DFT results

- tetragonal Ge2 Hf1 Pd2 (space group I4/mmm, no. 139): r²SCAN theoretical band gap 0.0 eV
- tetragonal Co4 Ni1 Ru1 Ti4 (space group P4/mmm, no. 123), +1.5% isotropic strain within the (001) plane: PBEsol theoretical band gap 0.0 eV
- orthorhombic BT2 (space group Pnma, no. 62): HSE06 theoretical band gap 4.5 eV [experimental value: BaTi2O5 (C2): band gap = 3.4 eV (single crystal, optical absorption edge)]
- monoclinic S2 Se2 Sn1 V1 (space group Pm, no. 6), +4.5% isotropic strain within the (100) plane: r2SCAN+rVV10 theoretical band gap 0.0 eV
- MgMnIrPt (space group F-43m): r²SCAN (remark: not the ground state) theoretical band gap 0.0 eV
- monoclinic As2 Au2 S1 Se1 (space group Pc, no. 7): rev-vdW-DF2 theoretical band gap 0.1 eV
- trigonal Si7 Sn9 (space group P3m1, no. 156), +1.5% isotropic strain within the (0001) plane: TASK theoretical band gap 0.0 eV
- triclinic C10H18Br2N4S2Sn (space group P-1, no. 2), pressurized to 2 GPa: HSE06+D3(BJ) theoretical band gap 4.5 eV
- tetragonal Eu1 P1 Ru2 Si1 (space group I4mm, no. 107): TASK theoretical band gap 0.0 eV
- triclinic C20H17N3O3 (space group P1, no. 1), pressurized to 1.5 GPa: CAM-B3LYP theoretical band gap 6.9 eV
- orthorhombic Au2 S2 Se1 Si1 (space group Imm2, no. 44): TASK theoretical band gap 0.0 eV
- rhombohedral Cl5 Cu1 Li4 (space group R3m, no. 160): HSE06 theoretical band gap 3.7 eV
- Pt6AgAuZn4 (space group I4/mmm): BEEF-vdW theoretical band gap 0.0 eV
- monoclinic S1 Se3 Ti1 W1 (space group C2/m, no. 12), pressurized to 2 GPa: GFN1-xTB (tight binding) theoretical band gap 0.0 eV
- hexagonal B3 Ir2 (space group P6_3/mmc, no. 194): r2SCAN+rVV10 theoretical band gap 0.0 eV
- cubic Hf1 Ni2 Sb1 (space group Fm-3m, no. 225): PBEsol theoretical band gap 0.0 eV